First-principles data

[GGA-PBEsol] Zr3NbMo2N6 (Cm), -1% (010) biaxial strain: near-Fermi-level density of states (DOS, window half-width ≈ 0.4 eV) = 0.297 states/eV per atom, energy difference ΔE with respect to the unstrained lattice = 4.315 meV per atom, average of the two in-plane principal stresses (tension taken as positive) = -6.090 GPa
[GGA-PBE] PtMo3Te8 (Pmm2): near-Fermi-level density of states (DOS, window half-width ≈ 0.4 eV) = 0.389 states/eV per atom
[GGA-PBE] ordered Ta0.5Nb0.5C (Cm), uniaxially strained by -4.5% along [100], zero transverse strain: near-Fermi-level density of states (DOS, window half-width ≈ 0.4 eV) = 0.321 states/eV per atom, energy difference ΔE with respect to the unstrained lattice = 42.82 meV per atom, uniaxial tensile stress (negative in compression) = -27.89 GPa
[WC] Co2Ni3Si10 (I4/mmm), -4.5% (001) biaxial strain: near-Fermi-level density of states (DOS, window half-width ≈ 0.4 eV) = 0.216 states/eV per atom
[PW91] CoNi4Si10 (Immm): near-Fermi-level density of states (DOS, window half-width ≈ 0.4 eV) = 0.242 states/eV per atom
[r2SCAN meta-GGA] Ir4Ni4Ge3Si5 (Pm): near-Fermi-level density of states (DOS, window half-width ≈ 0.4 eV) = 0.300 states/eV per atom
[GGA-PBEsol] hexagonal FeGe (P6/mmm), spins alternating (0001) planes: near-Fermi-level density of states (DOS, window half-width ≈ 0.4 eV) = 0.772 states/eV per atom, largest single-site spin moment (m_max) = 1.385 μB, relative energy vs. the run started from ferromagnetic order = -9.63 meV per Fe atom; vs measured: FeGe (hexagonal, P6/mmm): ordered moment 1.7 μB (for Fe, neutron diffraction)
[GGA-PBEsol] Ti3Ta3C4N2 (P4mm): near-Fermi-level density of states (DOS, window half-width ≈ 0.4 eV) = 0.358 states/eV per atom
[DFT-LDA] ordered GeS1.25Se0.75 (P1), 4 GPa (remark: doubtful): near-Fermi-level density of states (DOS, window half-width ≈ 0.4 eV) = 0.198 states/eV per atom
[DFT-LDA] TiTaC2 (P2/m), +1.5% uniaxial strain along [001]: near-Fermi-level density of states (DOS, window half-width ≈ 0.4 eV) = 0.297 states/eV per atom
[GGA-PBEsol] Ba2Cu3O4Cl2 (I4/mmm): near-Fermi-level density of states (DOS, window half-width ≈ 0.4 eV) = 0.294 states/eV per atom
[RPBE] ordered Al2.5In0.5N2As (Cm), uniaxially strained by -1.2% along [001]: near-Fermi-level density of states (DOS, window half-width ≈ 0.4 eV) = 0.044 states/eV per atom
[DFT-LDA] MnTe (Cmcm): near-Fermi-level density of states (DOS, window half-width ≈ 0.4 eV) = 0.572 states/eV per atom, largest single-site spin moment (m_max) = 3.991 μB; vs measured: MnTe (NiAs type, P63/mmc): ordered moment 5 μB (for Mn)
[optB88-vdW] PbSi5C3Ge3 (P3m1): near-Fermi-level density of states (DOS, window half-width ≈ 0.4 eV) = 0.259 states/eV per atom
[optB88-vdW] Ca3LaGe8 (P-4m2): near-Fermi-level density of states (DOS, window half-width ≈ 0.4 eV) = 0.338 states/eV per atom
[GGA-PBEsol] HfGeSi4P8 (I-4): near-Fermi-level density of states (DOS, window half-width ≈ 0.4 eV) = 0.256 states/eV per atom
[DFT-LDA] Mo3ReS8 (P-6m2), uniaxially strained by -1% along [11-20]: near-Fermi-level density of states (DOS, window half-width ≈ 0.4 eV) = 0.248 states/eV per atom
[GGA-PBEsol] ZrW2N3 (C2/m): near-Fermi-level density of states (DOS, window half-width ≈ 0.4 eV) = 0.517 states/eV per atom
[optB88-vdW] Pb7SiC8 (P3m1): near-Fermi-level density of states (DOS, window half-width ≈ 0.4 eV) = 0.215 states/eV per atom
[GGA-PBEsol] ordered AuGa0.25Al1.75 (R3m): near-Fermi-level density of states (DOS, window half-width ≈ 0.4 eV) = 0.292 states/eV per atom
[WC] Fe3Co4PtPd4 (Pmm2), -2.25% biaxial strain in the (010) plane: near-Fermi-level density of states (DOS, window half-width ≈ 0.4 eV) = 0.848 states/eV per atom, spin polarization near E_F = -51.04 %, largest single-site spin moment (m_max) = 2.977 μB
[GGA-PBEsol] ordered ReSe1.5Te0.5 (Pmn21): near-Fermi-level density of states (DOS, window half-width ≈ 0.4 eV) = 0.743 states/eV per atom
[PW91] Pt3Fe (P4/mmm), under biaxial strain of +3.6% in the (001) plane, other dimensions fixed: near-Fermi-level density of states (DOS, window half-width ≈ 0.4 eV) = 0.993 states/eV per atom, largest single-site spin moment (m_max) = 3.426 μB; vs measured: unstrained Pt3Fe (Cu3Au type, Pm-3m): ordered moment 3.3 μB (for Fe, atomically ordered, neutron diffraction)
[r2SCAN meta-GGA] fct CoPt, alternating spin-up and spin-down (110) planes: near-Fermi-level density of states (DOS, window half-width ≈ 0.4 eV) = 1.988 states/eV per atom, largest single-site spin moment (m_max) = 1.880 μB; vs measured: CoPt (P4/mmm): ordered moment 1.7 μB (for Co, on a powder)
[SCAN] W3N8 (Cmmm), +1% biaxial strain in the (100) plane, other dimensions held: near-Fermi-level density of states (DOS, window half-width ≈ 0.4 eV) = 0.768 states/eV per atom
[GGA-PBEsol] ZrN (zirconium(III) nitride) (P63/mmc), initialized in the NiAs-type phase: near-Fermi-level density of states (DOS, window half-width ≈ 0.4 eV) = 0.368 states/eV per atom
[DFT-LDA] InVTe4 (P-6m2), spins alternating (0001) planes: near-Fermi-level density of states (DOS, window half-width ≈ 0.4 eV) = 0.726 states/eV per atom, largest single-site spin moment (m_max) = 1.068 μB
[r2SCAN meta-GGA] La7Ni3 (P63mc): near-Fermi-level density of states (DOS, window half-width ≈ 0.4 eV) = 1.023 states/eV per atom
[PBE+D3(BJ)] ordered HfSTe0.5Se0.5 (P3m1), +2.4% (0001) biaxial strain: near-Fermi-level density of states (DOS, window half-width ≈ 0.4 eV) = 0.127 states/eV per atom, energy difference ΔE with respect to the unstrained lattice = 10.37 meV per atom, average of the two in-plane principal stresses (tension taken as positive) = 2.957 GPa
[LAK] AuMnSb (I-4m2): near-Fermi-level density of states (DOS, window half-width ≈ 0.4 eV) = 0.127 states/eV per atom, largest single-site spin moment (m_max) = 4.370 μB; vs measured: AuMnSb (F-43m): ordered moment 4.2 μB (for Mn)
[GGA-PBE] VFe (Cmmm): near-Fermi-level density of states (DOS, window half-width ≈ 0.4 eV) = 0.889 states/eV per atom, largest single-site spin moment (m_max) = 1.722 μB; vs measured: VFe (Pm-3m): ordered moment 0.9 μB (for Fe, ordered alloy, sublattice average, slight atomic disorder, neutron diffraction)
[GGA-PBEsol] MnRu3 (P4/mmm): near-Fermi-level density of states (DOS, window half-width ≈ 0.4 eV) = 1.064 states/eV per atom, largest single-site spin moment (m_max) = 2.453 μB